Computed values

compound & space group & functional & volume [Å³ per atom] & lab value \\
\hline
tungstia (WO3) & #63 & r2SCAN+rVV10 & 13.5 & WO3 (P21/c): volume 13.22 Å³/atom (diffraction) \\